First-principles data

According to PET-OMat-S (machine-learned potential), Sr<sub>2</sub>MgO<sub>2</sub>I<sub>2</sub> in C2/m, No. 12 has a cell volume per atom of 26 A^3/atom. In experiments on unstrained Y2S3 (P21/m), the volume is 23.57 Å³/atom (293 K, diffraction). At the DFT-r2SCAN level, Y<sub>2</sub>S<sub>3</sub> (yttrium sulfide) in Fddd, No. 70 (biaxial ε<sub>∥</sub> = -1%, (001) plane) shows a cell volume per atom of 26 A^3/atom. According to vdW-DF-C09, Ba<sub>2</sub>IrCuO<sub>6</sub> in I4/m, No. 87 (remark: doubtful: it includes the strain energy of another functional's geometry) has a ΔH<sub>f</sub> of -2.0 eV per atom. In experiments on HgO (Pnma), the bulk modulus is 44 GPa. At the rev-vdW-DF2 level, HgO in P3221 shows a bulk modulus B<sub>0</sub> of 37 GPa.